| Formula | Space group | System | Method | Remark | Result | measured |
|---|---|---|---|---|---|---|
| HfTiN | Cmmm, No. 65 | - | LDA | - | electronic density of states near the Fermi level (within about 0.2 eV) 0.465 states/eV per atom | - |
| NbBr5 | I4/m, No. 87 | - | r2SCAN+D3(BJ) | - | volume per atom 30.9 Å^3/atom | NbBr5 (P-1): volume = 30.28 Å³/atom (215 K, diffraction) |
| Sb2Se2Te | R3m | - | PBE0 | doubtful: the step to a band edge, which was taken from another method's bands, may not hold here | computed electronic band gap 0.67 eV | - |
| ScH2F | P4/mmm | - | PBEsol | - | computed direct band gap 2.015 eV | - |
| ordered Mg0.4Cd0.6O | I-4m2, No. 119 | on the lattice of Mg2Zn3O5 | TPSS | - | computed direct band gap 0.458 eV | - |
| rock salt SrSe | Fm-3m, No. 225 | - | PBE+D3 | - | volume per atom 30.6 Å^3/atom | volume = 30.23 Å³/atom (diffraction) |
| Ru2Ir5Co5 | P3m1, No. 156 | -0.75% biaxial strain in the (0001) plane | PBEsol | - | out-of-plane strain normal to (0001) 0.509 % | - |
| SrInP | P-6m2, No. 187 | - | PBEsol | doubtful: it includes the strain energy of another functional's geometry | enthalpy of formation -0.52 eV per atom | - |